PtPdTeSe₃ (space group Pc), (001) plane strained biaxially by +3%, remaining dimensions unchanged | DFT-LDA | density of states within about 0.4 eV of the Fermi level 0.259 states/eV per atom
RuCo₃ (space group R3̄m), (0001) plane strained biaxially by -3%, remaining dimensions unchanged | GGA-PBE | net magnetic moment 0.97 μB/atom
cobalt disulfide (CoS₂) (space group Pa3̄) | DFT-LDA | density of states within about 0.4 eV of the Fermi level 0.773 states/eV per atom | largest spin moment on one atom 0.000 μB; vs observed: ordered moment = 0.882 μB (pyrite type, single crystal, for Co, 20 K, unpolarised neutron diffraction)
YSc₂In₂N₅ (space group Imm2), (001) in-plane biaxial strain of +2% | optB88-vdW | hole mass (harmonic mean over directions) 0.296 m_e
ZrPdSi₂ (space group P4/mmm) | DFT-LDA | density of states within about 0.2 eV of the Fermi level 0.469 states/eV per atom | mean Fermi velocity 5.323 10⁵ m/s
Ta (space group Fm-3m) | GGA-PBEsol | density of states within about 0.2 eV of the Fermi level 1.196 states/eV per atom | mean Fermi velocity 5.744 10⁵ m/s
Ga₃PAs₂ (space group Cm), under uniaxial strain of +2.4% in the [001] direction | PBE+D3(BJ) | mean electron effective mass 0.05 m_e
Ni₃Fe (space group R3̄m), (0001) in-plane biaxial strain of +2% | GGA-PBEsol | volume 10.9 Å³/atom; vs observed: unstrained Ni3Fe (Pm-3m): volume = 11.14 Å³/atom (diffraction)